First-principles data

* Cu3Sn in P63/mmc: PBE+D3 (remark: doubtful: it includes the strain energy of another functional's geometry) enthalpy of formation 0.04 eV atom⁻¹ [lab value: Cu3Sn (ε): formation enthalpy = -33 kJ/mol (298 K)]
* B2GaAl2P5 in R3m: r2SCAN+rVV10 (remark: doubtful: it includes the strain energy of another functional's geometry) enthalpy of formation -0.32 eV atom⁻¹
* Ca3BN3 in P4/mmm: DFT (PBE) enthalpy of formation -1.09 eV atom⁻¹
* zirconium tantalum carbide Zr3TaC4 in Pm-3m: LAK (remark: doubtful: it includes the strain energy of another functional's geometry) enthalpy of formation -0.91 eV atom⁻¹
* Y2Ga3Al3N8 in Pm: DFT (PBE) (remark: doubtful: it includes the strain energy of another functional's geometry) enthalpy of formation -0.97 eV atom⁻¹
* Bi3GaBr3 in Pm-3m: r2SCAN meta-GGA enthalpy of formation -0.23 eV atom⁻¹
* GaIn5As2P4 in P1: r2SCAN+rVV10 enthalpy of formation -0.37 eV atom⁻¹
* LaTiGe2 in Cmcm: DFT (PBE) (remark: doubtful: it includes the strain energy of another functional's geometry) enthalpy of formation -0.64 eV atom⁻¹
* spinel In2CdO4: DFT (PBE) enthalpy of formation -1.42 eV atom⁻¹
* KSbSe2 in P2/c: DFT (PBE) enthalpy of formation -0.71 eV atom⁻¹
* In3Sn4SbSe10 in Pm: DFT (PBEsol) enthalpy of formation -0.39 eV atom⁻¹
* PbSi3C2Ge2 in Pm: DFT (PBE) enthalpy of formation 0.38 eV atom⁻¹
* Cs6TeSF2 in Fm-3m: DFT (PBE) enthalpy of formation -1.62 eV atom⁻¹
* In4Se3S in P2_1: PBEsol+D3 enthalpy of formation -0.58 eV atom⁻¹
* SnHfGe4Si2O16 in Cm: r2SCAN meta-GGA enthalpy of formation -2.30 eV atom⁻¹
* chromium iron bromide CrFeBr6 in R3, two-dimensional (2D) nanosheet, 1L: rev-vdW-DF2 (remark: not the ground state) enthalpy of formation -0.77 eV atom⁻¹
* Al6Y3InSc2N12 in P31m: SCAN (remark: doubtful: it includes the strain energy of another functional's geometry) enthalpy of formation -1.42 eV atom⁻¹
* TiMoTe4 in Pmn21: vdW-DF-cx (remark: doubtful: it includes the strain energy of another functional's geometry) enthalpy of formation -0.37 eV atom⁻¹
* Nb2AlC MAX phase in P63/mmc: DFT (PBE) enthalpy of formation -0.58 eV atom⁻¹
* cobalt nickel arsenide CoNiAs2 in Pmma: LAK (remark: doubtful: it includes the strain energy of another functional's geometry) enthalpy of formation -0.06 eV atom⁻¹
* titanium zinc silicide Ti2ZnSi in Pmmm: PET-OMat-S (machine-learned potential) enthalpy of formation -0.42 eV atom⁻¹
* In2Mg3SiO8 in Cm: SevenNet-0 (machine-learned potential) enthalpy of formation -2.30 eV atom⁻¹
* lithium zinc nitride LiZnN in F-43m: PET-MAD-S 1.6 (machine-learned potential) enthalpy of formation -0.43 eV atom⁻¹ [lab value: formation enthalpy = -137 kJ/mol (powder, high-temperature oxide melt drop solution calorimetry)]
* orthorhombic ZnGeN2: PBE+D3(BJ) (remark: doubtful: it includes the strain energy of another functional's geometry) enthalpy of formation -0.26 eV atom⁻¹